Calculated properties

Experimentally, Ge(TeO3)2 (P21/c) has a volume of 14.81 Å³/atom (293 K, diffraction). When monoclinic Ge(TeO3)2 (space group P21/c, #14) is calculated with r²SCANh, the mean atomic volume is 15.2 Å³ per atom.
When Zn3(PO4)2 (C2/c) is measured, the volume is 12.80 Å³/atom (diffraction). When β-Zn3(PO4)2 is calculated with r²SCAN+rVV10, the mean atomic volume is 11.2 Å³ per atom.
We ran r2SCAN on double perovskite LiNd2OsO6 and found that its mean atomic volume is 12.1 Å³ per atom.
When tetragonal Li3YIn4 (space group I-4m2, #119) is calculated with r²SCAN+rVV10, the mean atomic volume is 22.1 Å³ per atom.
We ran HSE06 on rhombohedral LuBiO3 (space group R3c, #161) and found that its mean atomic volume is 15.7 Å³ per atom.
We ran r2SCAN on triclinic W3TeO12 (space group P1, #1) and found that its mean atomic volume is 12.6 Å³ per atom.
When monoclinic Zn3SeS2 (space group Cc, #9) is calculated with r2SCAN, the mean atomic volume is 20.6 Å³ per atom.
We ran r2SCAN on orthorhombic Sc2Mo (space group Cmcm, #63) and found that its mean atomic volume is 21.1 Å³ per atom.
When SrCa2O3 (space group P-3m1) is calculated with r2SCAN, the mean atomic volume is 14.8 Å³ per atom.
When Ti3Nb2Mo (space group P21/m) is calculated with r2SCAN, the mean atomic volume is 17.0 Å³ per atom.
We ran r2SCAN on tetragonal ScTa2Al4 (space group I4/mmm, #139) and found that its mean atomic volume is 17.6 Å³ per atom.
We ran r2SCAN on half-Heusler LuPdSb and found that its mean atomic volume is 22.8 Å³ per atom.
When rhombohedral Ge5S6 (space group R-3m, #166) is calculated with r²SCAN+D4, the mean atomic volume is 20.6 Å³ per atom.
We ran r2SCAN on orthorhombic perovskite CaCrO3 and found that its mean atomic volume is 10.4 Å³ per atom.
When orthorhombic BaIn2Sb4 (space group Pnma, #62) is calculated with r2SCAN, the mean atomic volume is 33.4 Å³ per atom.
When TaO(PO4) (P21/c) is measured, the volume is 14.08 Å³/atom (diffraction). When α-TaO(PO4) is calculated with r2SCAN, the mean atomic volume is 11.9 Å³ per atom.